First-principles data

At the optB88-vdW level, trigonal HfNb2CN2 (P3m1, no. 156) ([1-100]–[0001] shear strain: +2.25%) shows a density of states within about 0.2 eV of the Fermi level of 0.417 states/eV per atom.
At the DFT-PBE level, rhombohedral barium titanium oxide (+2% (0001) biaxial strain) shows a lattice constant a of 5.863 Å, a lattice constant c of 7.068 Å, a density of 5.520 g/cm³, a mean distance to the nearest neighbour of 2.055 Å, a shortest distance from O to its first shell of neighbours of 1.866 Å and a longest distance from O to its first shell of neighbours of 1.866 Å. In experiments on unstrained BaTiO3 (P4mm), the density is 6.02 g/cm³ (300 K). In experiments on unstrained BaTiO3 (R3m), a = 5.654, c = 6.953 Å (diffraction).
At the DFT-PBEsol level, ScAlN2 (P3m1) shows a volume of 12 Å³/atom.
At the SevenNet-l3i5 (machine-learned potential) level, tetragonal Sc2AgCuCl8 (P-4, no. 81) (+3% (110) biaxial strain) shows a volume of 31 Å³/atom.
At the rev-vdW-DF2 level, trigonal Sn4STe7 (P3m1, no. 156) (lattice parameters set to Mo4STe7 values) shows a mean distance to the nearest neighbour of 2.976 Å and a mean distance from the Sn site to its 6 nearest neighbours of 3.003 Å.
At the DFT-r2SCAN level, monoclinic Pb7S6Se (C2/m, no. 12) (-1% strain applied along the [001] axis) shows an energy relative to the unstrained cell of 0.452 meV/atom and a uniaxial stress, positive in tension of -0.528 GPa.
At the PET-MAD-S 1.6 (machine-learned potential) level, hexagonal Au2CuSn3 (P6_3/mmc, no. 194) shows a lowest optical phonon at the zone centre (negative if imaginary) of 27.52 cm⁻¹.
At the DFT-PBEsol level, orthorhombic WMoO6 (Cmm2, no. 35) (remark: doubtful: the cell is unstable against strain in DFT) shows a shear modulus (Hill average) of 26.14 GPa, a Young's modulus (Hill average) of 74.06 GPa, a Poisson's ratio (Hill average) of 0.416, a longitudinal speed of sound in a polycrystal of 5.706 km/s, a transverse speed of sound in a polycrystal of 2.159 km/s and an elastic Debye temperature of 303.3 K.